Computed values

Formula  Symmetry  Case  Theory  Atomic volume [Å3/atom]  experiment
PS  C2/c  under 4 GPa  LDA  18  PS (C2/c) at ambient pressure: volume = 23.57 Å³/atom (diffraction)
CuIn2AsSe2  I-4m2  (001) in-plane biaxial strain of +3%  r2SCAN  26  -
MgCd2Te3  Cmc21  -  r2SCAN  35  -
Ga2AlB2P5  R3m  -  r2SCAN  17  -
stannite Cu2ZnSiTe4  -  under 3 GPa  LDA  24  -
Cs2NiF5  P4/mmm  -3.6% uniaxial deformation along [001]  PET-OMat-S (machine-learned potential)  22  -
PdNi2Ge4  R-3m  (0001) in-plane biaxial strain of +1.5%  PET-OMat-S (machine-learned potential)  16  -
WGe2  I4/mmm  -1% biaxial strain in the (001) plane  PBEsol  15  -
AgCuAl4  P4/mmm  -  r2SCAN  17  -
PtAuCuZn  Pmmm  -  rMS-RPBEl  14  -
SnGe7C4  C2  -  PBEsol  16  -
NaCd2InSe4  I-42m  -  HSE06  30  -
Ni6SnAs  P4/mmm  -  r2SCAN  12  -
RbNbO3  P4mm  -  HSE06  17  RbNbO3 (P-1): volume = 17.24 Å³/atom (diffraction)
NiZrO3  R-3  -  PBEsol  11  -
pyrite-type magnesium peroxide  -  -  PET-OMAD-S (machine-learned potential)  9  -